DFT (LDA) run on tetragonal zirconium copper germanide (Zr2CuGe) [P4/mmm] finished: electronic density of states near the Fermi level (within about 0.2 eV) = 0.713 states/eV per atom, mean carrier speed at the Fermi energy = 3.399 10⁵ m/s
hybrid DFT (HSE06) run on MgHg2Zn2Te5 [Imm2] finished: a-axis lattice constant = 4.496 angstrom, unit cell dimension b = 4.503 angstrom, c = 32.02 angstrom, theoretical density = 6.117 g/cm3, avg. NN distance rNN = 2.747 angstrom
SG4 run on tetragonal iron disilicide, -2.4% biaxial strain in the (001) plane finished: lowest zone-centre optic mode frequency (negative when imaginary) = 237.2 cm^-1
DFT (r2SCAN) run on tetragonal intermetallic CoPd8 [I4/mmm] finished: magnetic moment per atom = 0.58 μ_B/atom
PBEsol+SOC run on monoclinic silver cadmium aluminum telluride (AgCdAlTe3) [Cm] finished: effective mass of electrons = 0.06 m_e
DFT (r2SCAN) run on LiBO2 [Cc] finished: atomic volume = 9.5 Å3/atom [measured: LiBO2 (P21/c): volume = 9.26 Å³/atom (diffraction)]
DFT (r2SCAN) run on ZnSe [R3m] finished: atomic volume = 22.7 Å3/atom [measured: ZnSe (F-43m): volume = 22.55 Å³/atom (diffraction)]
LAK run on tetragonal intermetallic HfNb2Ru3 [P4/mmm] finished: electronic density of states near the Fermi level (within about 0.2 eV) = 1.103 states/eV per atom